Simulation summary

Cs2CuSb (space group Cmcm) by DFT-r2SCAN → calculated VBM–CBM gap 1.48 eV
CaMgSiO4·H2O (space group Cc) by r2SCAN+rVV10 → calculated VBM–CBM gap 5.15 eV
K3Ag(PO4)2 (space group C2/m) by DFT-r2SCAN → mass density 3.46 g cm⁻³, energy above the lowest-energy combination of other phases 63 meV atom⁻¹, E_coh 4.48 eV atom⁻¹
Mo3O3Cl11 (space group Cm) by r2SCAN+U+rVV10 (remark: the magnetic order is undecided) → magnetic moment per atom 0.06 μB per atom
K5AlTe4 (space group Pmmn) by r2SCAN+rVV10 → formation energy from the elements -1.07 eV atom⁻¹
NpNi4Si (space group Cmmm) by DFT-r2SCAN (remark: the magnetic order is undecided) → maximum local moment m_max 3.27 Bohr magnetons, magnetization 0.49 T, spin polarization ratio at the Fermi energy (absolute value) 23 %, energy of the lowest non-ferromagnetic order relative to the ferromagnetic state 0.8 meV per magnetic atom
PtScF6 (space group P-1) by DFT-r2SCAN → mass density 5.31 g cm⁻³, energy above the lowest-energy combination of other phases 63 meV atom⁻¹, E_coh 4.61 eV atom⁻¹
Mn4Ni3Cu3Si2 (space group P-6m2) by DFT-r2SCAN → mass density 7.21 g cm⁻³, energy above the lowest-energy combination of other phases 13 meV atom⁻¹, E_coh 4.31 eV atom⁻¹, DOS at the Fermi level 0.54 per eV per atom
NaHF(BF4) (space group C2) by DFT-r2SCAN → formation energy from the elements -2.76 eV atom⁻¹
RbLuBr4 (space group I41/a) by DFT-PBE → magnetic moment per atom 0.00 μB per atom
ThNi (space group Pnma) by DFT-r2SCAN → formation energy from the elements -0.32 eV atom⁻¹
ZrAs (space group P63/mmc) by DFT-PBE → mass density 6.57 g cm⁻³, energy above the lowest-energy combination of other phases 67 meV atom⁻¹, E_coh 5.68 eV atom⁻¹, DOS at the Fermi level 0.61 per eV per atom
Ni3PdS4 (space group P42/m), compare: mixture by LDA against the same mixture → formation energy with respect to competing phases (LDA) 50 meV atom⁻¹
VRe3 (space group Fm-3m), non-spin-polarized by DFT-r2SCAN → cell volume per atom 14.3 Å³ per atom
Rb3HgF5 (space group P4/mmm) by DFT-r2SCAN → cell volume per atom 21.8 Å³ per atom
Li2SiAs2 (space group Pna21) by DFT-HSE06 → calculated VBM–CBM gap 1.80 eV
Ba2FeWO6 (space group Fm-3m) by DFT-r2SCAN → formation energy from the elements -2.66 eV atom⁻¹
TiFeAs (space group Pnma), non-spin-polarized by DFT-r2SCAN → mass density 7.40 g cm⁻³, E_coh 4.64 eV atom⁻¹, DOS at the Fermi level 0.85 per eV per atom
LiMg4B3N6 (space group Im-3m) by DFT-HSE06 → calculated VBM–CBM gap 2.40 eV
LiPd2F5 (space group C2221) by DFT-r2SCAN → maximum local moment m_max 1.38 Bohr magnetons, magnetization 0.00 T, energy of the lowest non-ferromagnetic order relative to the ferromagnetic state -78.6 meV per magnetic atom
BaThBr6 (space group R-3) by r2SCAN+rVV10 → formation energy from the elements -2.12 eV atom⁻¹
GeNb2Te4 (space group P21/c) by DFT-r2SCAN → magnetic moment per atom 0.00 μB per atom
ThCI (space group C2/m) by DFT-r2SCAN → formation energy from the elements -1.03 eV atom⁻¹
Na2AgAs (space group Cmcm) by DFT-r2SCAN → magnetic moment per atom 0.00 μB per atom
Hf2Sn2Se5S (space group Pmn21) by DFT-r2SCAN → magnetic moment per atom 0.00 μB per atom
As3PO2S4 (space group P-1) by r2SCAN+D4 → formation energy from the elements -0.59 eV atom⁻¹
Na2LiBO3 (space group P21/m) by DFT-r2SCAN → calculated min. direct gap 3.14 eV
Ag2Te (space group Cmcm) by DFT-PBE → cell volume per atom 28.2 Å³ per atom; vs observed: Ag2Te (P21/c): volume = 22.61 Å³/atom (diffraction)
LiGd2SbO6 (space group P21/c) by DFT-PBE → maximum local moment m_max 6.80 Bohr magnetons, magnetization 0.00 T, energy of the lowest non-ferromagnetic order relative to the ferromagnetic state -2 meV per magnetic atom
KLa2Cu2As3 (space group R-3m) by DFT-r2SCAN → formation energy from the elements -1.07 eV atom⁻¹
ThBC (space group Cmcm), non-spin-polarized by DFT-r2SCAN → formation energy from the elements -0.53 eV atom⁻¹
K3SbS4 (space group Cmc21) by DFT-PBE → cell volume per atom 30.8 Å³ per atom; vs observed: volume = 29.12 Å³/atom (diffraction)